Computed values

tetragonal CaHfNbIr2 in No. 119, at the lattice parameters of CaTiNbIr2 by revTPSS -> calculated band gap 0.00 eV
orthorhombic MgZnS2 in No. 26 by Hartree-Fock -> volume per atom 22.6 Å^3/atom
orthorhombic Rh2CuNi3 in No. 65 by r²SCAN -> min. optical phonon freq. at Γ (imag. as negative) -80.15 cm^-1
monoclinic Ag3CuIn2 in No. 6, +2.25% shear, axes [001] and [010] by PET-OMat-S (machine-learned potential) (remark: without LO-TO splitting) -> highest optical phonon frequency at Γ 162 cm^-1
trigonal LaHfNbO6 in No. 163, -1% isotropic strain within the (0001) plane by PBEsol -> min. optical phonon freq. at Γ (imag. as negative) 64.14 cm^-1, one-third of the trace of the high-frequency dielectric tensor 4.710, static refractive index n(0) averaged over directions 2.170, signed birefringence (nε − nω) -0.181
tetragonal Zn4SSeTe2 in No. 111 by r²SCAN -> min. optical phonon freq. at Γ (imag. as negative) 64.02 cm^-1, isotropic average of the lattice thermal conductivity tensor at 300 K 11.18 W m⁻¹ K⁻¹, lattice contribution to the thermal conductivity normal to the c axis at 300 K 11.30 W m⁻¹ K⁻¹, lattice contribution to the c-axis thermal conductivity at 300 K 10.94 W m⁻¹ K⁻¹, average κL at 300 K (isotopically pure) 11.60 W m⁻¹ K⁻¹
rhombohedral CaPdLiZn in No. 160 by r2SCAN+SOC -> calculated band gap 0.00 eV
triclinic Cu2InScSe3S in No. 1 by r²SCAN (remark: without LO-TO splitting) -> highest optical phonon frequency at Γ 344 cm^-1
trigonal Mg3Mn3Se4Te2 in No. 156, +3% biaxial strain in (0001), no Poisson relaxation by PBEsol (remark: not the ground state; without LO-TO splitting) -> highest optical phonon frequency at Γ 283 cm^-1
monoclinic Sr2ScNbO6 in No. 12 by PBEsol -> θD from elastic constants 507.7 K
MoPt2-type VPt2 in Immm by PBEsol -> volume per atom 14.2 Å^3/atom [experimental value: volume 14.39 Å³/atom (diffraction)]
tetragonal Sn3Ge5 in No. 121 by LDA (remark: doubtful: it includes the strain energy of another functional's geometry) -> enthalpy of formation 0.14 eV/atom
tetragonal MgCd4Se5 in No. 119 by r²SCAN -> hole effective mass mh* harmonically averaged over directions 0.324 m₀, Hill shear modulus 15.79 GPa, Young's modulus (Voigt–Reuss–Hill average) 43.00 GPa, C11 78.16 GPa, C12 31.69 GPa
monoclinic LaAlPAs in No. 8 by MVS -> hole effective mass mh* harmonically averaged over directions 0.676 m₀
tetragonal LiPdAu6 in No. 139 by r²SCAN -> calculated density 16.16 g cm⁻³, nearest-neighbor distance averaged over all atoms 2.810 Å, length of lattice vector a 4.014 Å, lattice parameter c 16.52 Å, mean bond length between the Li site and its 12 nearest neighbours 2.813 Å
NaIrF6 in R-3 by r²SCAN (remark: doubtful: the run may have ended in a false, metastable or unconverged electronic or spin state) -> enthalpy of formation -2.07 eV/atom
triclinic Zn2SnGePAs3 in No. 1 by MACE-MPA-0 (machine-learned potential) -> Hill shear modulus 27.82 GPa, Young's modulus (Voigt–Reuss–Hill average) 72.97 GPa, maximum zone-centre phonon frequency ω_max of the modelled cell 322.7 cm^-1, alloy formation enthalpy from the C2 parent compounds Zn2Ge2PAs3 and Zn2Sn2PAs3 5.992 meV per atom, Poisson's ratio (Hill) 0.311, longitudinal acoustic velocity (polycrystalline average) 4.515 km s⁻¹
tetragonal RbAg2CuS2 in No. 139 by HSE06 -> calculated band gap 1.34 eV
cubic trichromium silicide in No. 223, -3% isotropic strain within the (111) plane by PBEsol -> electronic density of states near the Fermi level (within about 0.2 eV) 0.632 states/eV per atom, energy relative to the unstrained structure 34.93 meV per atom, avg. in-plane stress (+ = tension) -17.60 GPa
trigonal LiTlZrF6 in No. 149, -3% isotropic strain within the (0001) plane by r²SCAN -> energy relative to the unstrained structure 5.390 meV per atom, avg. in-plane stress (+ = tension) -1.740 GPa
cubic In3GaN4 in No. 215 by PET-OMAD-S (machine-learned potential) -> volume per atom 14.4 Å^3/atom
tetragonal AlB3N4 in No. 115, +1.5% uniaxial deformation along [110] by WC -> calculated direct band gap 3.238 eV
rhombohedral CdHgSe2 in No. 160 by r2SCAN+SOC -> calculated band gap 0.00 eV
trigonal InAlN2 in No. 156, +0.5% uniaxial deformation along [0001] by PBEsol (remark: without LO-TO splitting) -> highest optical phonon frequency at Γ 702 cm^-1
TiMoAlN in P-6m2 by r²SCAN -> ρab (phonon-limited, 300 K) 46.01 uOhm cm, e-ph resistivity at 300 K (I ∥ c) 168.9 uOhm cm, electron-phonon coupling strength λ 0.794, electron mean free path at 300 K 2.870 nm
trigonal Ga3AlP2Sb2 in No. 156 by PBEsol -> volume per atom 24.2 Å^3/atom
monoclinic yttrium hafnate in No. 12 by r2SCAN+D3(BJ)-ATM -> calculated band gap 4.91 eV
cubic Ba2HfPdO6 in No. 225 by PBEsol (remark: doubtful) -> static k value 22.5
cubic LiScPtSi in No. 216, -2% isotropic strain within the (001) plane by WC -> volume per atom 14.4 Å^3/atom
Sc2LaCu in P4mm by PBEsol -> θD from elastic constants 241.2 K
tetragonal YTi2N3 in No. 139, pressurized to 1.5 GPa by revTPSS -> volume per atom 11.2 Å^3/atom
hexagonal Na2AgCuTe2 in No. 187 by HSE06 -> calculated band gap 1.19 eV